Computed values

HSE06 hybrid DFT gives r-BN in R3m a calculated electronic band gap of 5.43 eV. As measured, it has an optical gap of 5.95 eV (3-layer polytype, 8 K, micro-photoluminescence).

r2SCAN+rVV10 predicts that the (001) surface plane of monoclinic FeTi2S4 in C2/m (5.0 Å film) (remark: doubtful) has a calculated electronic band gap of 0.00 eV.

B3LYP predicts that tetragonal ZnSn3O4 in I4mm has a calculated electronic band gap of 2.51 eV.

DFT-LDA predicts that the (110) surface plane of rock-salt ScN (11.2 Å film) has a calculated electronic band gap of 0.00 eV. Measurements on bulk ScN (Fm-3m) find a band gap of 0.9 eV.

revTPSS predicts that rhombohedral In2NbVO6 in R-3 has a calculated electronic band gap of 0.00 eV.

PW91 predicts that the (11-20) surface of PtSeTe in P3m1 (3.9 Å film) has a calculated electronic band gap of 0.18 eV.

HSE03 gives rhombohedral ordered Al0.75In0.25As0.25Sb0.75 in R3m a calculated electronic band gap of 1.04 eV.

DFT (PBE) gives the (001) surface plane of fcc Pd (17.7 Å film) a calculated electronic band gap of 0.00 eV. In the lab, bulk Pd (Fm-3m) shows a band gap of 0 eV (a metal, no gap).